We ran DFT-r2SCAN on CsCl-type nickel monoaluminide and found that its electronic density of states near the Fermi level (within about 0.2 eV) is 0.400 states/eV per atom and its average Fermi velocity is 7.551 10⁵ m/s.
When tetragonal Ag$_{2}$Cd [I4/mmm, no. 139] is calculated with PET-OMAD-S (machine-learned potential), the min. optical phonon freq. at Γ (imag. as negative) is 125.2 1/cm.
We ran WC on fluorite-type PtAl2 [Fm-3m] and found that its formation energy from the elements is -0.89 eV/atom. As measured, it has a formation enthalpy of -252 kJ/mol (quoted from the de Boer and Pretorius compilations).
We ran DFT-PBE on monoclinic RuPdNi$_{2}$Si$_{4}$ [Pm, no. 6] (+2.25% uniaxial deformation along [010]) and found that its electronic density of states near the Fermi level (within about 0.2 eV) is 0.290 states/eV per atom.